DFT results

Crystal	Symmetry	Case	Method	Remark	Computed bandgap [eV]	expt.
Ba$_3$PtO$_4$	I4/mmm	-	RS-DDH	-	3.33	-
CuAgSO$_4$	I$\bar{4}$	-	revM06	-	4.39	-
V$_2$SSe$_2$Te	P3m1	-	r2SCAN+rVV10	-	0.00	-
Cs$_2$AuAs	Cmcm	+1.5% equibiaxial strain in (001)	DFT-HSE06	-	1.51	-
zinc-blende CdTe	F$\bar{4}$3m	under uniaxial strain of +4.5% in the [110] direction, other dimensions fixed	DFT (LDA)	-	0.44	unstrained CdTe (zincblende, F-43m): band gap = 1.43 eV (298 K)
RuCuZn	P4/nmm	lattice fixed to that of RuCuAl	vdW-DF-cx	-	0.00	-
ordered MgS$_{0.2}$Te$_{0.8}$	Imm2	-	SCAN+rVV10	-	2.53	-
Tl$_2$SrSnTe$_4$	I$\bar{4}$2m	-	rev-vdW-DF2	-	0.23	-
rock-salt GaN	-	+1% uniaxial strain parallel to [001]	BEEF-vdW	-	0.30	unstrained GaN (2H, P63mc): band gap = 3.44 eV (direct)
ordered Cd$_{0.5}$Hg$_{0.5}$S	R3m	-	HISS	-	1.46	-
LiInMn$_2$Sn$_2$	Imma	-	DFT-PBEsol	-	0.00	-
NaGaIn$_2$Br$_6$	R$\bar{3}$	-	DFT (LDA)	-	1.33	-
AlB3As4	R3m	at 10 GPa	DFT-HSE06	doubtful	0.37	-
ordered Zr$_{0.75}$Ti$_{0.25}$S$_2$	R$\bar{3}$m	under 4 GPa	r2SCAN+D3(BJ)	-	0.27	-
In$_2$B$_3$N$_2$Sb$_3$	Imm2	-	DFT-HSE06	-	0.00	-
PbGe3	C2/m	-	DFT-HSE06	-	0.00	-
YBS$_3$	C2/m	+0.75% equibiaxial strain in (001)	DD-RSH-CAM	-	2.59	-
Sc$_3$Pd$_2$Au	P4/mmm	lattice fixed to that of Sc$_3$Pd$_2$Ni	DFT-HSE06	-	0.00	-
L12 FePt3	Pm-3m	+1.6% biaxial strain in the (001) plane, other dimensions held	PBEsol+DMFT	not the ground state	0.00	-
GaAl3Sb4	Pmm2	-	DFT-HSE06	-	1.39	-
LaRhGe3	I4mm	on the lattice of LaCoGe3	mBEEF	-	0.00	unstrained LaRhGe3 (I4mm): band gap = 0 eV (a metal, no gap)
Cu$_2$MgSiSeTe$_3$	Cm	-	DFT-HSE06	-	1.65	-
BN	P$\bar{6}$m2	-3% uniaxial strain parallel to [1$\bar{1}$00]	rev-vdW-DF2	-	4.29	unstrained BN (P-6m2): optical gap = 6.04 eV (deep-UV cryogenic micro-photoluminescence of the exciton)
LaHBrI	R3m	-	DD-PBE0	-	4.98	-
RbIO3	R3m	on the lattice of KIO3	DFT-HSE06	-	3.69	unstrained RbIO3 (R3m): optical gap = 4.0 eV (at an unstated temperature)
Ti2N2O	C2/m	-	optB88-vdW	-	0.60	-
Ba2SiO4	P21/m	-	DFT-HSE06	-	5.98	-
SnO2	Pmn21	-	DD-RSH-CAM+SOC	-	3.41	SnO2 (rutile, P42/mnm): band gap = 3.5 eV
Ba2AsTaO6	Fm-3m	-	DFT-HSE06	-	3.32	-
Ba3SrHf2Se4S4	P1	-	DFT-HSE06	-	3.53	-
ordered WS$_{1.25}$Se$_{0.75}$	P3m1	-	GFN1-xTB (tight binding)	-	0.85	-
CaZn2S2Te	P3m1	-	DFT-PBEsol	-	0.39	-